Simulation summary

GaAl3N4 (P-1), neutral Al vacancy (site 2 of 3), 32-atom cell by HSE12 (remark: doubtful: the moment doesn't fit the electron count, so bands are partly filled on this k-mesh) -> calculated max. energy gap near EF 2.956 eV, calculated highest occupied to lowest unoccupied eigenvalue gap 0.000 eV, net spin magnetic moment per cell 0.771 μ_B, largest local spin magnetic moment μ_spin 0.396 μ_B [expt.: Al0.75Ga0.25N (alloy, wurtzite, P63mc): band gap = 5.25 eV (film, 300 K, deep-UV photoluminescence)]
HgCd3Se4 (Pm), neutral missing Hg atom (V_Hg), 32-site supercell by DD-RSH-CAM (remark: doubtful) -> calculated max. energy gap near EF 1.022 eV, net spin magnetic moment per cell 2 μ_B, largest local spin magnetic moment μ_spin 0.253 μ_B
Ba2LaTaO6 (R-3) by HISS -> calculated max. energy gap near EF 5.945 eV, calculated highest occupied to lowest unoccupied eigenvalue gap 5.945 eV
TiZrBa2O6 (P4mm), Fe replacing Ti (Fe_Ti), 1-in-4 replacement by RS-DDH -> calculated max. energy gap near EF 2.403 eV, calculated highest occupied to lowest unoccupied eigenvalue gap 2.403 eV, net spin magnetic moment per cell 4 μ_B, largest local spin magnetic moment μ_spin 3.383 μ_B [expt.: undoped TiZrBa2O6 (alloy, Pm-3m): band gap = 3.3 eV (diffuse reflectance)]
Cu2InAlO4 (Imm2), Ga substituting for In, 1 in 4 by PBE0-1/3 -> calculated max. energy gap near EF 4.255 eV, calculated highest occupied to lowest unoccupied eigenvalue gap 4.255 eV
InKCl3 (R-3) by hybrid DFT (HSE06) -> calculated max. energy gap near EF 3.317 eV, calculated highest occupied to lowest unoccupied eigenvalue gap 3.317 eV
Pb2YSbO6 (C2/m), Ba replacing Y (Ba_Y), 1-in-4 replacement by r2SCAN+SOC -> calculated max. energy gap near EF 2.300 eV, calculated highest occupied to lowest unoccupied eigenvalue gap 0.000 eV
NiCaRb2F6 (Fm-3m) by hybrid DFT (HSE06) -> calculated max. energy gap near EF 6.561 eV, calculated highest occupied to lowest unoccupied eigenvalue gap 6.561 eV, largest local spin magnetic moment μ_spin 1.804 μ_B
BiCaS2Br (C2/m), Cl replacing S (Cl_S) (4-fold site), 1-in-12 replacement by DFT (PBEsol) -> calculated max. energy gap near EF 1.865 eV, calculated highest occupied to lowest unoccupied eigenvalue gap 0.000 eV
Nb2S9 (P-1), Te replacing S (Te_S) (site 5 of 9), 5.56% Te substitution by HSE06+D3(BJ) -> calculated max. energy gap near EF 1.722 eV, calculated highest occupied to lowest unoccupied eigenvalue gap 1.722 eV
magnesium selenide (P4_2/mnm), Bi replacing Se (Bi_Se), 1-in-16 replacement by MS2 (remark: doubtful) -> calculated max. energy gap near EF 1.469 eV [expt.: undoped MgSe (zincblende, F-43m): band gap = 4.0 eV]
In3Sc4YN8 (Pm), P replacing N (P_N) (site 5 of 8), 1-in-16 replacement by hybrid DFT (HSE06) -> calculated max. energy gap near EF 1.818 eV, calculated highest occupied to lowest unoccupied eigenvalue gap 1.818 eV
HfSn2GeO8 (P-4m2), Cl substituting for O (next to 1 Hf and 2 Sn), 1 in 16 by DFT (r2SCAN) -> calculated max. energy gap near EF 1.626 eV, calculated highest occupied to lowest unoccupied eigenvalue gap 0.000 eV
H6Cu3NiO6Cl2 (R-3m), neutral O vacancy, 36-atom cell by GW (G₀W₀@r2SCAN) (remark: doubtful) -> calculated max. energy gap near EF 1.786 eV, calculated highest occupied to lowest unoccupied eigenvalue gap 1.786 eV
NaAlSe2 (I-42d), neutral Se vacancy, 32-atom cell by hybrid DFT (HSE06) -> calculated max. energy gap near EF 3.254 eV, calculated highest occupied to lowest unoccupied eigenvalue gap 3.254 eV
B-type scandium oxide by hybrid DFT (HSE06) -> calculated max. energy gap near EF 5.240 eV, calculated highest occupied to lowest unoccupied eigenvalue gap 5.240 eV [expt.: Sc2O3 (cubic, Ia-3): band gap = 6.0 eV]